Calculated properties

BaRh$_2$GeAs [I4mm] ((001)-plane biaxial strain: +1.5%) was studied in PBEsol (remark: without LO-TO splitting), where its top zone-centre optical mode equals 253 cm-1. Within r²SCAN, CaIrCuZn [R3m] (remark: without LO-TO splitting) is found to have a top zone-centre optical mode of 246 cm-1. Au$_2$HgGeTe$_4$ [I$\bar{4}$2m] (keeping the Au$_2$HgSiTe$_4$ lattice) was studied in r²SCAN (remark: without LO-TO splitting), where its top zone-centre optical mode equals 213 cm-1. Within PBEsol, Sr$_4$SeTe$_3$ [Cmmm] (remark: without LO-TO splitting) is found to have a top zone-centre optical mode of 159 cm-1. NiIn$_6$ [P4/mmm] was studied in SevenNet-0 (machine-learned potential) (remark: without LO-TO splitting), where its top zone-centre optical mode equals 147 cm-1. Within vdW-DF-C09, AuCd$_5$ [P$\bar{6}$2m] (remark: without LO-TO splitting) is found to have a top zone-centre optical mode of 174 cm-1. NOCl [P2$_1$/c] was studied in PET-MAD-S 1.6+D3(BJ) (machine-learned potential) (remark: without LO-TO splitting), where its top zone-centre optical mode equals 2073 cm-1. C$_2$F$_4$ [P2$_1$/c] (under 4 GPa) was studied in HSE06+D3 (remark: without LO-TO splitting), where its top zone-centre optical mode equals 1978 cm-1. Within HSE06, Zr$_2$Rh$_6$B [Fm$\bar{3}$m] (remark: without LO-TO splitting) is found to have a top zone-centre optical mode of 617 cm-1. SnSi$_5$C$_6$ [Pmm2] was studied in r²SCAN (remark: without LO-TO splitting), where its top zone-centre optical mode equals 898 cm-1. Within HSE06+D3(BJ), BiN$_2$F$_5$ [Immm] (keeping the SbN$_2$F$_5$ lattice) (remark: without LO-TO splitting) is found to have a top zone-centre optical mode of 2481 cm-1. Within PET-MAD-S 1.6 (machine-learned potential), Si$_2$CN$_4$ [Aea2] (ε = +2.4% along [100], all other strain components zero) (remark: without LO-TO splitting) is found to have a top zone-centre optical mode of 2241 cm-1. Cs$_4$TlCl$_5$ [I4] (uniaxial strain ∥ [100]: -1.2%) was studied in r²SCAN (remark: without LO-TO splitting), where its top zone-centre optical mode equals 127 cm-1. Within LDA, GeSi$_3$ [P2/m] ((010)-plane biaxial strain: -1.5%) (remark: without LO-TO splitting) is found to have a top zone-centre optical mode of 513 cm-1. Measurements on Si0.75Ge0.25 (diamond-type random alloy, Fd-3m) find a highest zone-centre phonon of 502 cm⁻¹ (film, 300 K, Raman scattering). AsSeCl [P3m1] (-1.5% biaxial strain in the (0001) plane) was studied in LDA (remark: without LO-TO splitting), where its top zone-centre optical mode equals 290 cm-1. Within r²SCAN, Hf$_3$TiO$_8$ [C2/m] (remark: without LO-TO splitting) is found to have a top zone-centre optical mode of 806 cm-1.